rhombohedral manganese disulfide (R-3m), isolated sheet, 4 layers; r2SCAN+rVV10; valence band maximum below the vacuum level 5.98 eV
Cs2TiClBr5 (I4mm), (100) surface, 3.7 Å film; DFT-LDA; valence band maximum below the vacuum level 6.45 eV
monoclinic PtS<sub>2</sub>Cl<sub>2</sub> (C2/m), isolated sheet, 2 layers; r2SCAN+D3(BJ); valence band maximum below the vacuum level 7.10 eV
tetragonal SrZn<sub>2</sub>P<sub>2</sub> (I4/mmm), (100) surface, 11.7 Å film; HSE; valence band maximum below the vacuum level 3.99 eV [expt.: SrZn2P2 (P-3m1): ionisation energy = 5 eV (powder, photoelectron yield spectroscopy)]
rhombohedral TeSe<sub>2</sub> (R-3m), isolated sheet, 2 layers; TPSS (remark: doubtful: the reference from which the result counts may be unsound); valence band maximum below the vacuum level 5.54 eV
LiCaAs, (001) thin film, about 8 Å thick, with Ba for the outermost Ca; HISS; valence band maximum below the vacuum level 1.97 eV
InSbS4 (P2/m), sheet, 3 layers; HSE; valence band maximum below the vacuum level 6.95 eV
trigonal Ca<sub>2</sub>CdO<sub>3</sub> (P-3m1), (10-10) surface, 5.9 Å film; HSEsol; valence band maximum below the vacuum level 5.57 eV
monoclinic Ba<sub>5</sub>SnS<sub>6</sub> (C2/m), (010) surface, 13.3 Å film; HSE; valence band maximum below the vacuum level 3.40 eV
InGaSSe, isolated sheet; r2SCAN+rVV10 (remark: doubtful); valence band maximum below the vacuum level 6.13 eV
Rb2HOBr (P21/m), (010) surface, 4.4 Å film; r2SCAN+rVV10; valence band maximum below the vacuum level 4.90 eV
rhombohedral ZrTi<sub>3</sub>Se<sub>8</sub> (R-3m), isolated sheet, 1 layer; HSE06+D3(BJ); valence band maximum below the vacuum level 5.52 eV
tetragonal Y<sub>4</sub>CSn<sub>2</sub> (I4/mmm), (100) surface, 4.7 Å film; r²SCAN; valence band maximum below the vacuum level 3.11 eV
orthorhombic rubidium triiodide (Pnma), (001) surface, 14.7 Å film; HSE; valence band maximum below the vacuum level 6.72 eV
tetragonal Pb<sub>2</sub>SSe (I4<sub>1</sub>/amd), (101) surface, 10.7 Å film; r²SCAN; valence band maximum below the vacuum level 4.68 eV
Ba4CaTe5, (11-20) film, about 10 Å thick ({110} on the underlying cubic axes), with Pb for the outermost Ba; DFT-LDA; valence band maximum below the vacuum level 5.17 eV
tetragonal HZO (I4<sub>1</sub>/amd), (110) surface, 3.6 Å film; DFT-LDA; valence band maximum below the vacuum level 6.04 eV
Li2TiN2 (P-3m1), (11-20) surface, 4.6 Å film; HSE12s; valence band maximum below the vacuum level 4.38 eV
monoclinic Ca<sub>2</sub>Pd<sub>2</sub>Bi (C2/c), (100) surface, 9.7 Å film; HSE (remark: doubtful: this k-mesh is coarse for a metal); valence band maximum below the vacuum level 2.85 eV
tetragonal BaAgSb (I4<sub>1</sub>md), (100) surface, 4.7 Å film; GGA-PBEsol; valence band maximum below the vacuum level 2.47 eV
monoclinic Ga<sub>2</sub>AlAsSe<sub>3</sub> (Cm), (010) surface, 7.7 Å film; r²SCAN (remark: doubtful: the cells may differ in a second way, such as a distortion that only some of them made, so their differences needn't come from the stated change); valence band maximum below the vacuum level 6.21 eV
rhombohedral YAlCO (R-3m), (11-20) surface, 5.2 Å film; GGA-PBEsol; valence band maximum below the vacuum level 3.38 eV
tetragonal Cd<sub>2</sub>HgS<sub>2</sub>Te (I-4m2), (100) surface, 10.8 Å film; DFT-LDA; valence band maximum below the vacuum level 5.50 eV
monoclinic LiMnF<sub>4</sub> (P2<sub>1</sub>/c), (010) surface, 4.6 Å film; r2SCAN+rVV10; valence band maximum below the vacuum level 7.84 eV
MgZrO3 (R-3), (11-20) surface, 5.3 Å film; r²SCAN; valence band maximum below the vacuum level 7.03 eV
CsRbBr2F2 (I4mm), (110) surface, 11.8 Å film; GGA-PBEsol; valence band maximum below the vacuum level 5.66 eV
tetragonal FrNa<sub>2</sub>SbS<sub>4</sub> (I-42m), (100) surface, 7.3 Å film; r²SCAN; valence band maximum below the vacuum level 6.03 eV
CdSe (P42/mnm), (101) surface, 11.2 Å film; MGGAC; valence band maximum below the vacuum level 6.35 eV [expt.: CdSe (P63mc): ionisation energy = 6.62 eV (photoemission)]
orthorhombic ScAsSe (Pnma), (001) surface, 9.0 Å film; r2SCAN+D3(BJ)-ATM; valence band maximum below the vacuum level 4.91 eV
RbBeF3 (P212121), (001) surface, 12.5 Å film; GGA-PBEsol; valence band maximum below the vacuum level 7.35 eV
monoclinic Sn<sub>3</sub>PtS<sub>8</sub> (P2/m), isolated sheet, 1 layer; r2SCAN+D3(BJ); valence band maximum below the vacuum level 6.69 eV
monoclinic Mg<sub>3</sub>SeTe<sub>2</sub> (Cc), (010) surface, 6.7 Å film; GGA-PBEsol; valence band maximum below the vacuum level 5.64 eV